Computed values

Rh-Al compound RhAl5 (Amm2, orthorhombic), -1.5% strain applied along the [010] axis | DFT (PBEsol) | cell parameter a 4.445 Å | lattice parameter b 2.918 Å | c-axis lattice parameter 13.87 Å | density 4.388 g/cm^3 | mean nearest-neighbour (NN) spacing 2.664 Å | minimum first-shell distance around Al 2.614 Å
Ba2SnGeF8 (P4mm, tetragonal) | r2SCAN+rVV10 | cell parameter a 4.270 Å | c-axis lattice parameter 10.61 Å | density 5.306 g/cm^3 | mean nearest-neighbour (NN) spacing 2.266 Å
CaRe2PAs (P3m1, trigonal), under 4 GPa pressure | DFT (PBE) | cell parameter a 3.948 Å | c-axis lattice parameter 6.979 Å | density 9.136 g/cm^3 | mean nearest-neighbour (NN) spacing 2.469 Å | Re-site bond distance averaged over the first neighbor shell 2.528 Å
W4Cr (R-3m), -2% biaxial strain in the (11-20) plane | DFT (PBE) | cell parameter a 4.381 Å | c-axis lattice parameter 13.27 Å | density 17.47 g/cm^3 | mean nearest-neighbour (NN) spacing 2.640 Å | minimum first-shell distance around Cr 2.638 Å | maximum first-shell Cr–neighbour separation r_max 2.721 Å
TiSO5 (Pnma, orthorhombic), -1% strain applied along the [010] axis | DFT (PBEsol) | cell parameter a 11.13 Å | lattice parameter b 5.202 Å | c-axis lattice parameter 6.611 Å | density 2.775 g/cm^3 | mean nearest-neighbour (NN) spacing 1.560 Å | minimum first-shell distance around O 1.463 Å [measured: TiSO5 (Pnma): a = 10.953, b = 5.152, c = 6.426 Å (298 K, diffraction, on the paper's own axes); unstrained TiSO5 (phase not stated): density 2.96 g/cm³]
CrFe4B2Si (I4/mcm), at 2.5 GPa | DFT (PBEsol) | cell parameter a 5.503 Å | c-axis lattice parameter 9.981 Å | density 7.144 g/cm^3 | mean nearest-neighbour (NN) spacing 2.087 Å | minimum first-shell distance around Fe 2.098 Å | maximum first-shell Fe–neighbour separation r_max 2.137 Å
potassium silver iron fluoride (K2AgFeF6) (Fm-3m, cubic), +1% strain applied along the [111] axis | DFT (PBE) (remark: not the ground state) | cell parameter a 8.736 Å | density 3.546 g/cm^3 | mean nearest-neighbour (NN) spacing 2.234 Å | minimum first-shell distance around Ag 2.398 Å | maximum first-shell Ag–neighbour separation r_max 2.398 Å | average strain perpendicular to the loading direction -0.517 %
ordered Sr0.5Ca0.5F2 (R-3m, rhombohedral) | DFT (PBEsol) | cell parameter a 3.961 Å | c-axis lattice parameter 19.32 Å | density 3.866 g/cm^3 | mean nearest-neighbour (NN) spacing 2.375 Å
InGaPAs (R3m, rhombohedral), (0001) in-plane biaxial strain of +1% | DFT (PBEsol) | cell parameter a 4.110 Å | c-axis lattice parameter 20.02 Å | density 4.941 g/cm^3 | mean nearest-neighbour (NN) spacing 2.476 Å | minimum first-shell distance around In 2.545 Å | maximum first-shell In–neighbour separation r_max 2.575 Å
Si2CGe (Cm, monoclinic) | DFT (PBEsol) | cell parameter a 11.43 Å | lattice parameter b 3.404 Å | c-axis lattice parameter 6.210 Å | density 3.926 g/cm^3 | mean nearest-neighbour (NN) spacing 2.027 Å | lattice parameter β (conventional cell) 99.54 degrees
manganese nitride (MnN) (P63mc, hexagonal), (0001) in-plane biaxial strain of +2% | DFT (PBEsol) | cell parameter a 2.972 Å | c-axis lattice parameter 5.052 Å | density 5.926 g/cm^3 | mean nearest-neighbour (NN) spacing 1.830 Å | minimum first-shell distance around Mn 1.830 Å | maximum first-shell Mn–neighbour separation r_max 1.852 Å
CoPt (Pm-3m) | DFT (PBEsol) | cell parameter a 2.968 Å | density 16.14 g/cm^3 | mean nearest-neighbour (NN) spacing 2.570 Å [measured: CoPt (P4/mmm): density 15.7 g/cm³ (permanent-magnet alloy, 76.7 wt% Pt)]
yttrium scandium oxide (Y3ScO6) (R3, rhombohedral) | DFT (PBE) | cell parameter a 5.685 Å | c-axis lattice parameter 14.89 Å | density 4.873 g/cm^3 | mean nearest-neighbour (NN) spacing 2.175 Å
Ag2GeTe3 (Cc, monoclinic) | DFT (PBEsol) | cell parameter a 7.553 Å | lattice parameter b 13.32 Å | c-axis lattice parameter 7.595 Å | density 6.146 g/cm^3 | mean nearest-neighbour (NN) spacing 2.649 Å | lattice parameter β (conventional cell) 108.4 degrees
AlBN2 (P-6m2, hexagonal) | PBE+D3(BJ) | cell parameter a 2.868 Å | c-axis lattice parameter 6.827 Å | density 2.246 g/cm^3 | mean nearest-neighbour (NN) spacing 1.656 Å | minimum first-shell distance around Al 1.656 Å | maximum first-shell Al–neighbour separation r_max 1.656 Å
BN (F-43m), at 6 GPa | DFT (PBE) | cell parameter a 3.607 Å | density 3.513 g/cm^3 | mean nearest-neighbour (NN) spacing 1.562 Å | minimum first-shell distance around N 1.562 Å | maximum first-shell N–neighbour separation r_max 1.562 Å | volumetric strain -1.551 % [measured: BN (cubic, F-43m) at ambient pressure: a = 3.62 Å; BN (cubic, zincblende, F-43m) at ambient pressure: density 3.48 g/cm³ (theoretical density)]
Cs2Ge2Br3I3 (Pmmm), at 0.5 GPa | DFT (PBE) | cell parameter a 5.573 Å | lattice parameter b 5.822 Å | c-axis lattice parameter 11.93 Å | density 4.425 g/cm^3 | mean nearest-neighbour (NN) spacing 3.088 Å | minimum first-shell distance around Br 2.786 Å
orthorhombic perovskite BaPbO3, (001) in-plane biaxial strain of +2.4% | DFT (PBE) | cell parameter a 6.280 Å | lattice parameter b 8.886 Å | c-axis lattice parameter 6.115 Å | density 7.641 g/cm^3 | mean nearest-neighbour (NN) spacing 2.329 Å | minimum first-shell distance around O 2.223 Å [measured: BaPbO3 (orthorhombic distorted perovskite, Imma): a = 6.02, b = 6.063, c = 8.501 Å (ceramic, 300 K, Ibmm setting, X-ray powder diffraction, on the paper's own axes); unstrained BaPbO3 (perovskite type): density 8.352 g/cm³ (X-ray cell volume)]
In6Ga2Te7S (Amm2, orthorhombic) | r2SCAN meta-GGA | cell parameter a 6.921 Å | lattice parameter b 12.02 Å | c-axis lattice parameter 12.04 Å | density 5.814 g/cm^3 | mean nearest-neighbour (NN) spacing 2.836 Å | minimum first-shell distance around In 2.497 Å
Ta-V-Mo compound TaV4Mo (F-43m, cubic) | DFT (PBEsol) | cell parameter a 6.994 Å | density 9.334 g/cm^3 | mean nearest-neighbour (NN) spacing 2.615 Å
Mo-Mn-Ir compound MoMn5Ir2 (Amm2, orthorhombic), (010) in-plane biaxial strain of +1.6% | DFT (PBEsol) | cell parameter a 4.158 Å | lattice parameter b 5.163 Å | c-axis lattice parameter 9.140 Å | density 12.78 g/cm^3 | mean nearest-neighbour (NN) spacing 2.475 Å | minimum first-shell distance around Mn 2.430 Å
Ruddlesden-Popper Sr2ZrO4 (I4/mmm), +2.4% biaxial strain in the (001) plane | r2SCAN meta-GGA | cell parameter a 4.222 Å | c-axis lattice parameter 12.60 Å | density 4.887 g/cm^3 | mean nearest-neighbour (NN) spacing 2.178 Å | minimum first-shell distance around Zr 2.087 Å | maximum first-shell Zr–neighbour separation r_max 2.111 Å
tantalum niobium vanadium nitride (TaNb4VN6) (P4/mmm, tetragonal) | DFT (PBEsol) | cell parameter a 3.068 Å | c-axis lattice parameter 13.03 Å | density 9.306 g/cm^3 | mean nearest-neighbour (NN) spacing 2.125 Å | minimum first-shell distance around Nb 2.106 Å | maximum first-shell Nb–neighbour separation r_max 2.274 Å
lanarkite (Pb2SO5), (001) in-plane biaxial strain of +2% | r2SCAN meta-GGA | cell parameter a 14.06 Å | lattice parameter b 5.814 Å | c-axis lattice parameter 7.053 Å | density 6.802 g/cm^3 | mean nearest-neighbour (NN) spacing 1.792 Å | minimum first-shell distance around S 1.480 Å [measured: Pb2SO5 (C2/m): a = 13.746, b = 5.696, c = 7.066 Å (on the paper's own axes); unstrained Pb2SO5 (C2/m): density 6.92 g/cm³ (298 K)]